Calculated properties

In3AlP4 in P-43m, (210) surface
functional: r2SCAN
surface energy: 1.04 J/m²

MnAu in P4/mmm, (110) surface
functional: r2SCAN
work function: 4.60 eV

B2 ruthenium aluminide
functional: revTPSS
volume: 13.2 Å³ per atom
experimental value: volume = 13.39 Å³/atom (diffraction)

monoclinic Cu2MgGeSeS3 in Cm, #8
functional: Boltzmann equation in r2SCAN
share of the lattice thermal conductivity that is tunnelling between modes in r2SCAN at 300 K: 2.60 %
ratio of the best direction's lattice thermal conductivity to the worst's at 300 K by the Boltzmann equation in r2SCAN: 1.13
lattice thermal conductivity in its worst direction at 300 K by the Boltzmann equation in r2SCAN: 5.08 W/(m K)
mean width of the phonons, as a share of their frequency, in r2SCAN at 300 K: 2.9 %
mean lattice thermal conductivity at 300 K by the Boltzmann equation in r2SCAN: 5.40 W/(m K)

praseodymium indate perovskite
functional: a model fitted to full electron-phonon transport (PBEsol, on bands fitted to HSE06's)
best power factor with electrons, as a mean over directions, by a model fitted to full matrix elements: 2.5 μW/(cm K²)

rhombohedral Ca2AsCl in R-3m, #166, (0001)-oriented surface
functional: r2SCAN+rVV10
remark: may be polar
surface energy: 0.88 J/m²

hexagonal Mg2Ge3O8 in P63mc, #186
functional: r2SCAN
calculated least direct gap: 3.57 eV

half-Heusler NbRuSb
functional: r2SCAN+rVV10
net moment: 0.00 μB per atom

rhombohedral LAO
functional: r2SCAN0
energy of formation: -3.71 eV per atom
experimental value: formation enthalpy = -1801.6 kJ/mol, or -3.7345 eV/atom (perovskite, 298 K)

triclinic strontium pyrovanadate
functional: r2SCAN
bulk modulus: 58 GPa

rhombohedral ZrNbC2 in R-3m, #166, spin-orbit: if heavy
functional: isotropic Eliashberg theory in r2SCAN
superconducting temperature by isotropic Eliashberg theory: 6.4 K

B1 yttrium mononitride
functional: Meep, on r2SCAN with the gap of HSE06
wire-grid extinction ratio at 365 nm: 11.3 dB
wire-grid transmittance at 365 nm: 76 %

hexagonal barium gallate in P63, #173
functional: r2SCAN
volume: 15.8 Å³ per atom

tetragonal Pd5SnP in P4/mmm, #123
functional: r2SCAN
density: 10.35 g/cm³
energy above competing phases: -34 meV/atom
cohesive energy: 4.42 eV/atom
states at Fermi level: 0.43 per eV per atom

tetragonal Cd4BeSe5 in I-4, #82
functional: HSE06
net moment: 0.00 μB per atom

monoclinic Be2Ge2As3P in C2, #5
functional: the Bethe-Salpeter equation for an X-ray absorption spectrum (on r2SCAN's bands)
cross-section at the first peak of the Be K edge by the Bethe-Salpeter equation: 3.00 Mb

orthorhombic Na2NiO2 in Cmc21, #36
functional: HSE06+D3
calculated least direct gap: 4.26 eV
density: 4.10 g/cm³
energy above competing phases: -48 meV/atom

rhombohedral Bi3InSe6 in R3m, #160
functional: AMSET without the carriers' screening of phonons (r2SCAN's bands fitted to HSE06's, with spin-orbit coupling)
share of polar phonons in the pure crystal's scattering of holes at 900 K: 91 %
ratio of the best axis's peak power factor with holes at 900 K by AMSET to the worst axis's at that doping: 3.6
peak power factor with holes at 900 K by AMSET along the best axis: 7.8 μW/(cm K²)
conductivity with 10¹⁹ holes per cm³ at 900 K by AMSET: 20 S/cm
mobility with 10¹⁹ holes per cm³ at 900 K by AMSET: 8 cm²/(V s)

tetragonal ZnInGaTe4 in I-4, #82
functional: HSE06
volume: 32.5 Å³ per atom

rhombohedral Sr6CdZr(BO3)6 in R-3, #148
functional: HSE06
net moment: 0.00 μB per atom

Hf2AlN MAX phase, compare: mixture
functional: PBEsol against the same mixture relaxed again
energy in PBEsol above the mixture of its competing phases: 4 meV per atom

clinopyroxene magnesium metagermanate in C2/c, #15
functional: r2SCAN+rVV10
energy of formation: -2.41 eV per atom
experimental value: MgGeO3 (phase not stated): formation enthalpy = -1208.3 kJ/mol (298 K)

orthorhombic Mg2HgS3 in Cmc21, #36
functional: r2SCAN
volume: 23.7 Å³ per atom

monoclinic TlAgCd2Se4 in Cm, #8, (31-3)-oriented surface
functional: r2SCAN+rVV10
surface energy: 0.43 J/m²